{"compound": "BiSeCl", "space_group": "Pnma, no. 62", "system": "(001) face, 7.5 Å film", "method": "PBEsol", "surface energy per unit area [J/m2]": 0.10}
{"compound": "Ti2WMoS8", "space_group": "P3m1, no. 156", "method": "PBE+D3(BJ)", "unit cell dimension a [Å]": 3.217, "cell length c [Å]": 23.80}
{"compound": "ordered Sc0.5In0.5N", "space_group": "R-3m, no. 166", "system": "Vac_Sc×, 28-atom cell", "method": "mBJ", "maximum local spin moment [Bohr magnetons]": 0.338}
{"compound": "GaTe", "space_group": "R3m, no. 160", "system": "2D sheet, 1 layer", "method": "PBE+D3(BJ)", "theoretical bandgap energy [eV]": 1.53, "observed": "GaTe (C2/m): band gap 1.67 eV (nanostructure, 4 layers, room-temperature photoluminescence peak)"}
{"compound": "Pb2MoWO8", "space_group": "I-4", "method": "r2SCAN", "unit cell dimension a [Å]": 5.475, "cell length c [Å]": 12.04}
{"compound": "ordered Si0.5Ge0.5", "space_group": "Imm2, no. 44", "system": "(100) face, 7.9 Å film, hydrogen-capped", "method": "PBE", "valence band maximum below the vacuum level [eV]": 4.58}
{"compound": "wurtzite GaAs", "space_group": "P63mc", "system": "(10-10) surface, 3.5 Å film", "method": "PBE", "E_vac − E_CBM [eV]": 3.52, "observed": "GaAs (F-43m): electron affinity 4.07 eV (p-type)"}
{"compound": "ordered GaAs0.25P0.75", "space_group": "P-43m, no. 215", "method": "PBE+D3", "G_H [GPa]": 49.52, "Hill Young's modulus E_H [GPa]": 122.6, "ΔH_mix relative to GaAs (F-43m) and GaP (F-43m) [meV/atom]": 5.845, "Voigt-Reuss-Hill Poisson ratio ν_VRH": 0.238, "Vickers hardness (empirical model) [GPa]": 7.477, "longitudinal wave speed c_L in a polycrystal [km/s]": 5.779}